Compound	Symmetry	System	Theory	Result	experimental value
Ni2Pt7	Immm	-	r2SCAN meta-GGA	energy of formation -0.1 eV/atom	-
Cu₁₂Co₂Te₁₃	P1	-	r2SCAN meta-GGA	net moment 0.0 μB/atom	-
CdIn₃SbTe₄	Pa3̄	-	r2SCAN+rVV10	density 5.96 g/cm³; energy above competing phases 38 meV/atom; cohesive energy 2.83 eV/atom	-
Y₂Si₃O₃N₄	P4̄2₁m	-	r2SCAN meta-GGA	bulk modulus 171 GPa	-
NiMnF₈	P2₁2₁2	-	r2SCAN+rVV10	volume 11 Å³/atom	-
Dy₅Lu₃Os₂Al₂	F4̄3m	-	r2SCAN meta-GGA	density 9.96 g/cm³; states at Fermi level 0.63 per eV per atom	-
KAl(CN₂)₂	I4̄2d	-	r2SCAN+rVV10	density 2.01 g/cm³; energy above competing phases 7 meV/atom; cohesive energy 5.53 eV/atom	-
Ti₃Au₃C₂	R3̄m	-	r2SCAN meta-GGA	bulk modulus 172 GPa	-
Ca₃Y₂GeS₄(010) surface	C2/m	-	r2SCAN meta-GGA	work function 3.2 eV	-
Sc₂Hf₂N	P4/mmm	-	r2SCAN meta-GGA	bulk modulus 118 GPa	-
Mg₂C₃	C2/m	-	a fit to the RPA's screening (on r2SCAN's bands)	inverse range of the screening 1.32 Å⁻¹	-
CaPbTe₂	R3̄m	-	r2SCAN+rVV10	density 6.23 g/cm³; energy above competing phases 25 meV/atom; cohesive energy 3.75 eV/atom	-
Bi₃Al₅O₁₂	Ia3̄d	-	r2SCAN+rVV10	calculated band gap 3.6 eV	-
LiAg5Br6	P3m1	-	r2SCAN+D4	density 5.14 g/cm³; energy above competing phases 68 meV/atom	-
Zr4C3Bi2	P-3m1	-	r2SCAN meta-GGA	energy of formation -0.8 eV/atom	-
Zn₂SeS	I4̄2d	-	r2SCAN meta-GGA	density 4.76 g/cm³; energy above competing phases 6 meV/atom; cohesive energy 3.02 eV/atom	-
AgAu₂TaTe₄	P4̄2m	-	HSE06 hybrid DFT	calculated band gap 1.6 eV	-
Fe₅Al₄	I4/mmm	-	r2SCAN meta-GGA	largest atomic moment 2.82 μB; magnetisation 1.25 T; size of the spin polarisation at Fermi level 40 %; lead of parallel spins over the best other order 119 meV per magnetic atom	-
FrNb₃O₆	R3̄	-	HSE06 hybrid DFT	calculated band gap 0.8 eV	-
Ca₃AlAs₃(100) surface	Pnma	-	the study of adsorption in HSE06+D4 (starting from r2SCAN's structures)	adsorption energy of CO by HSE06+D4 -0.56 eV	-
Mg₃Pt₄Au₂Ga₂Bi	I4/mmm	-	r2SCAN meta-GGA	bulk modulus 114 GPa	-
U₂GeSe	C2/c	-	r2SCAN+D4	net moment 0.0 μB/atom	-
GdGaAl₂₂Ge₆O₄₈	P1	-	HSE06 hybrid DFT	calculated band gap 5.2 eV	-
Ba7Ta6O21	R-3m	(0001) surface	r2SCAN meta-GGA	adsorption energy of whole H2 in r2SCAN -0.11 eV	-
Ni8SiSe15	Cm	-	r2SCAN meta-GGA	energy of formation -0.3 eV/atom	-
MnV₂O₇	R3̄	-	r2SCAN+U	shear modulus 32 GPa; Young's modulus 75 GPa	-
Ti5Ag4	P3m1	-	r2SCAN meta-GGA	net moment 0.0 μB/atom	-
hexagonal BaTiO3	P63/mmc	-	HSE06 hybrid DFT	energy of formation -3.2 eV/atom	BaTiO3 (P4mm): formation enthalpy = -1659.8 kJ/mol, or -3.4405 eV/atom (298 K)
Sn₃I₄Br₂	Fdd2	substitutional tellurium on the iodine site	the study of a defect (r2SCAN+rVV10, against HSE06's band edges, with one trapped carrier's self-interaction removed)	defect's formation energy in mid-gap, under the growth that favours it -0.08 eV	-
CoAs2O6	P-31m	-	r2SCAN+U	shear modulus 86 GPa; Young's modulus 221 GPa	-
VOF₃	Imm2	-	r2SCAN+rVV10	volume 12 Å³/atom	VOF3 (P21/c): volume = 13.02 Å³/atom (183 K, diffraction)
anorpiment (As₂S₃)	-	-	G0W0 with spin-orbit coupling	calculated band gap 3.0 eV	As2S3 (amorphous): optical gap = 2.4 eV (optical absorption and photoconductivity)